{"compound": "Ru6CoRh", "space_group": "Pm-3", "method": "PBEsol+DMFT", "largest paramagnetic-state d-shell local moment at long times [μB]": 0.553, "largest unscreened (instantaneous) d-shell local moment [μB]": 1.619, "quasiparticle mass enhancement factor m*/mb": 1.429}
{"compound": "Ru9Al", "space_group": "P-6m2", "system": "ε_biax = -0.5% in the (11-20) plane", "method": "MS1", "DOS near EF (about ±0.2 eV) [states/eV per atom]": 0.740}
{"compound": "La2Sc3GaN6", "space_group": "Pm", "system": "using the Y2Sc3GaN6 cell parameters", "method": "hybrid DFT (HSE06)", "mean distance to the closest neighbouring atom [Å]": 2.217, "mean La-site bond distance (CN = 6) [Å]": 2.451}
{"compound": "Ba2BiTaO6", "space_group": "R-3", "system": "at 4 GPa", "experiment": "Ba2BiTaO6 (R-3): band gap = 3.2 eV (film, 40 nm, optical absorption)", "method": "DFT (r2SCAN)", "theoretical bandgap [eV]": 2.82}